{"compound": "SrTa4O11", "space_group": "P6322", "method": "BEEF-vdW", "theoretical smallest direct gap [eV]": 3.798}
{"compound": "RbNa₂P", "space_group": "Pmmn, #59", "method": "r2SCAN+D3(BJ)", "theoretical smallest direct gap [eV]": 0.645}
{"compound": "monoclinic AgCNS", "system": "applied [100]–[010] shear of +6.75%", "method": "DFT-HSE06", "theoretical smallest direct gap [eV]": 3.816}
{"compound": "GeH3Cl", "space_group": "Cmc21", "system": "+2% biaxial strain in the (001) plane, other dimensions held", "method": "r2SCAN+rVV10", "theoretical smallest direct gap [eV]": 5.390}
{"compound": "MgCd3Zn2S6", "space_group": "P3m1", "system": "-1% biaxial strain in the (11-20) plane", "method": "DFT-HSE06", "theoretical smallest direct gap [eV]": 2.524, "hole mass (harmonic mean over directions) [m_e]": 0.608, "energy relative to the unstrained cell [meV/atom]": 1.603, "mean in-plane stress, positive in tension [GPa]": -0.974}
{"compound": "C₄H₁₀N₄S₂", "space_group": "P2₁/c, #14", "method": "HSE06+D3", "theoretical smallest direct gap [eV]": 4.870, "hole mass (harmonic mean over directions) [m_e]": 2.208}
{"compound": "beta-CuCNS", "space_group": "R3m, #160", "system": "(101̄0)-plane biaxial strain: -3%, cell clamped out of plane", "method": "HSEsol", "theoretical smallest direct gap [eV]": 3.252, "lab value": "CuCNS (rhombohedral beta-CuCNS, R3m): smallest direct gap = 3.84 eV (film, UV-vis absorption)"}
{"compound": "Ga₄Al₃InAs₆P₂", "space_group": "Cm, #8", "method": "DFT-HSE06", "theoretical smallest direct gap [eV]": 1.791}
{"compound": "Cu₂ZnGeS₃Te", "space_group": "P1, #1", "method": "DFT-HSE06", "theoretical smallest direct gap [eV]": 1.022}
{"compound": "lithium aluminum diselenide", "space_group": "I4̄2d, #122", "method": "DD-RSH-CAM", "theoretical smallest direct gap [eV]": 4.572, "lab value": "LiAlSe2 (Pna21): band gap = 3.6 eV (powder, optical band gap)"}
{"compound": "scandium sesquioxide", "space_group": "P6₃/mmc, #194", "method": "DFT-HSE06", "theoretical smallest direct gap [eV]": 4.899, "shear modulus (Hill average) [GPa]": 75.00, "Young's modulus (Hill average) [GPa]": 197.2, "elastic constant C11 [GPa]": 296.3, "elastic constant C12 [GPa]": 181.0, "elastic constant C13 [GPa]": 102.4, "lab value": "Sc2O3 (Ia-3): band gap = 6.0 eV (approximate), shear modulus = 90.5 GPa (on a polycrystal), Young's modulus = 225 GPa (ceramic)"}
{"compound": "C₂N₄O₄Te₃", "space_group": "C2/c, #15", "system": "pressurized to 3 GPa", "method": "rVV10", "remark": "doubtful: the cell isn't fully relaxed", "theoretical smallest direct gap [eV]": 0.289}
{"compound": "C₈H₆I₄", "space_group": "P1̄, #2", "system": "pressurized to 1.5 GPa", "method": "DD-r2SCANH", "theoretical smallest direct gap [eV]": 4.002}
{"compound": "C10H8", "space_group": "P21/c", "method": "vdW-DF3-opt2", "theoretical smallest direct gap [eV]": 3.030, "lab value": "band gap = 5.0 eV (lower end of the quoted range of measured gaps)"}
{"compound": "NaBSe₂", "space_group": "I4̄2d, #122", "method": "PBEsol+D3(BJ)", "theoretical smallest direct gap [eV]": 2.326}
{"compound": "CH₇P₇O₄", "space_group": "Pc, #7", "system": "(100)-plane biaxial strain: +2%, cell clamped out of plane", "method": "HSE06+D3", "theoretical smallest direct gap [eV]": 2.135, "hole mass (harmonic mean over directions) [m_e]": 1.406, "energy relative to the unstrained cell [meV/atom]": 0.452, "mean in-plane stress, positive in tension [GPa]": 0.545}